{"formula": "Sr2TiVO6", "sg": "P4/mmm", "xc": "GGA-PBEsol", "magnetic moment [μB/atom]": 0.06}
{"formula": "orthorhombic Co", "sg": "Fmmm, #69", "xc": "LDA (VWN)", "remark": "not the ground state", "magnetic moment [μB/atom]": 0.00, "experimental value": "Co (P63/mmc): saturation moment per atom 1.715 μB (single crystal, Magnetic balance from -183 degC up)"}
{"formula": "1T-CrTe2", "sg": "P-3m1", "xc": "rVV10", "magnetic moment [μB/atom]": 0.82, "experimental value": "saturation moment per atom 0.7 μB (magnetisation)"}
{"formula": "cubic Co3O4", "sg": "Fd-3m, #227", "xc": "revPBE", "magnetic moment [μB/atom]": 0.00}
{"formula": "tetragonal BaCr2Bi2O", "sg": "P4/mmm, #123", "xc": "HSEsol", "magnetic moment [μB/atom]": 1.01}
{"formula": "tetragonal EuIn2Si2", "sg": "P4mm, #99", "case": "+2.4% uniaxial deformation along [001]", "xc": "GGA-PBEsol", "magnetic moment [μB/atom]": 1.38}
{"formula": "Cr2OSe", "sg": "P-4m2", "xc": "r²SCAN", "remark": "not the ground state", "magnetic moment [μB/atom]": 1.48}
{"formula": "cubic CdCoO3", "sg": "Pm-3m, #221", "xc": "GGA-PBEsol", "remark": "doubtful", "magnetic moment [μB/atom]": 0.49}
{"formula": "tetragonal Ba3Cr2O6", "sg": "I4/mmm, #139", "xc": "PBE+U", "magnetic moment [μB/atom]": 0.55}
{"formula": "Li5Fe2V5O12", "sg": "C2", "xc": "r²SCAN", "magnetic moment [μB/atom]": 0.08}
{"formula": "orthorhombic Co7Ni", "sg": "Pmm2, #25", "case": "(001) biaxial strain, ε = +0.75%", "xc": "r²SCAN", "magnetic moment [μB/atom]": 1.63}
{"formula": "ZrV2Cu4Si6", "sg": "I4/mmm", "xc": "GGA-PBE", "magnetic moment [μB/atom]": 0.00}
{"formula": "tetragonal Pd3Fe", "sg": "P4/mmm, #123", "xc": "DFT-LDA", "remark": "not the ground state", "magnetic moment [μB/atom]": 0.00, "experimental value": "Pd3Fe (Cu3Au type, Pm-3m): saturation moment per atom 1 μB (approximate value)"}
{"formula": "hexagonal TaMn6Al3As3", "sg": "P-6m2, #187", "xc": "WC", "magnetic moment [μB/atom]": 0.91}
{"formula": "tetragonal TiVO4", "sg": "I-4m2, #119", "case": "at the lattice parameters of TiNbO4", "xc": "PW91", "magnetic moment [μB/atom]": 0.17}
{"formula": "cubic HfTi4Fe24", "sg": "I-43m, #217", "xc": "GGA-PBE", "magnetic moment [μB/atom]": 1.55}